r2SCAN run on akimotoite (MgSiO₃) [R3̄], Re_Si, 1-in-8 replacement (remark: doubtful: differences from other cells or methods may come from unequal k-meshes, smearings or other settings) finished: maximum spin magnetic moment on a single atom = 1.681 Bohr magnetons
LDA run on K₂MnCl₆ [Fm3̄m] finished: maximum spin magnetic moment on a single atom = 2.792 Bohr magnetons
r2SCAN+rVV10 run on Cr₄NiGaS₈ [I4̄m2] finished: maximum spin magnetic moment on a single atom = 2.871 Bohr magnetons
r2SCAN+rVV10 run on beta-RbCrCl₃ [C2/m], (100) facet, 18.0 Å thick film (remark: not the ground state) finished: maximum spin magnetic moment on a single atom = 3.584 Bohr magnetons
AM05 run on Sc₃VO₆ [R3̄] finished: maximum spin magnetic moment on a single atom = 1.794 Bohr magnetons
r2SCAN+rVV10 run on BaInCrF₆ [P3m1] finished: maximum spin magnetic moment on a single atom = 2.540 Bohr magnetons
HSE06 run on double perovskite MgLa₂IrO₆ finished: maximum spin magnetic moment on a single atom = 0.585 Bohr magnetons [lab value: ordered moment 0.6 μB (for Ir, new refinement of earlier neutron powder data)]
N12 run on ZnCr₂SnO₆ [R3] finished: maximum spin magnetic moment on a single atom = 2.783 Bohr magnetons
HSE06 run on BaY2NiO5 [Immm], (100) surface, 7.5 Å film (remark: not the ground state) finished: maximum spin magnetic moment on a single atom = 1.702 Bohr magnetons
HISS run on BaV₂F₆ [P3̄1m], (101̄1) facet, 14.3 Å thick film (remark: not the ground state) finished: maximum spin magnetic moment on a single atom = 2.470 Bohr magnetons
r2SCAN run on Ba₆S₅Te [C2/m], neutral V_Ba (site 2 of 2), 36-atom host supercell (remark: doubtful) finished: maximum spin magnetic moment on a single atom = 0.551 Bohr magnetons
PBEsol run on kutnahorite (CaMnC₂O₆), Bi_Mn, 1-in-4 replacement finished: maximum spin magnetic moment on a single atom = 4.468 Bohr magnetons
PBEsol run on Fr2PdBr6 [Fm-3m], Co substituting for Pd, 1 in 4 (remark: doubtful) finished: maximum spin magnetic moment on a single atom = 0.753 Bohr magnetons
HSE06 run on MgCo [Fd3̄m], neutral V_Mg, 24-atom host supercell finished: maximum spin magnetic moment on a single atom = 2.164 Bohr magnetons
LDA run on ilmenite NiTiO₃ [R3̄] (remark: not the ground state) finished: maximum spin magnetic moment on a single atom = 1.485 Bohr magnetons [lab value: ordered moment 2.2 μB (trigonal, for Ni, 4.2 K)]
HSE06 run on UMo2O6 [C2/m] finished: maximum spin magnetic moment on a single atom = 1.678 Bohr magnetons
r2SCANh run on Zr2TiVS8 [P-3m1] finished: maximum spin magnetic moment on a single atom = 1.392 Bohr magnetons
HSE06 run on In₂VO₅ [Cmcm], (001) facet, 10.3 Å thick film finished: maximum spin magnetic moment on a single atom = 0.796 Bohr magnetons
PBEsol run on NiV₂O₆ [Amm2], (010) facet, 10.7 Å thick film finished: maximum spin magnetic moment on a single atom = 1.514 Bohr magnetons
r2SCAN-L run on Cs₂NaErF₆ [I4/mmm], Rb_Cs, 1-in-6 replacement (remark: not the ground state) finished: maximum spin magnetic moment on a single atom = 2.902 Bohr magnetons
PBEsol run on rhombohedral double perovskite Ba₂BiTaO₆, Nb_Bi, 1-in-4 replacement (remark: doubtful: two programs disagree under PBEsol) finished: maximum spin magnetic moment on a single atom = 0.875 Bohr magnetons
TASK run on Ra₂ZrSnO₆ [Fm3̄m], Rb_Ra, 1-in-8 replacement finished: maximum spin magnetic moment on a single atom = 0.044 Bohr magnetons
r2SCAN run on Pu2O2S [P-3m1], (11-20) surface, 7.6 Å film (remark: doubtful: the cell isn't fully relaxed) finished: maximum spin magnetic moment on a single atom = 5.031 Bohr magnetons
HSE06 run on ordered CaSe₀.₅Te₀.₅ [P4/mmm], As_Se, with 10% arsenic (remark: doubtful: differences from other cells or methods may come from unequal k-meshes, smearings or other settings) finished: maximum spin magnetic moment on a single atom = 0.301 Bohr magnetons
PBEsol run on SrCu₂O₂ [I4₁/amd], Ir_Sr, with 10% iridium (remark: doubtful: the result may have an error that comes from the set-up or the analysis) finished: maximum spin magnetic moment on a single atom = 0.995 Bohr magnetons
vdW-DF-C09 run on Cs₄KLiFe₂F₁₂ [R3̄m] finished: maximum spin magnetic moment on a single atom = 4.080 Bohr magnetons
HSE06 run on In3Al2NP4 [Cm], neutral In interstitial, 30-atom cell (remark: doubtful: the result may have an error that comes from the set-up or the analysis) finished: maximum spin magnetic moment on a single atom = 0.057 Bohr magnetons
PBEsol run on NiBiF₅ [C2/c] (remark: not the ground state) finished: maximum spin magnetic moment on a single atom = 1.668 Bohr magnetons
HISS run on BaHo₂PdO₅ [P4/mbm] finished: maximum spin magnetic moment on a single atom = 3.947 Bohr magnetons
MS-PBEl run on LiTiP2O7 [P21] finished: maximum spin magnetic moment on a single atom = 0.915 Bohr magnetons
PBEsol run on Ba₃CaSr₂Fe₂O₁₂ [P4̄] finished: maximum spin magnetic moment on a single atom = 2.267 Bohr magnetons
PBEsol run on K2AgNiBr6 [R-3], (10-10) surface, 4.2 Å film finished: maximum spin magnetic moment on a single atom = 1.471 Bohr magnetons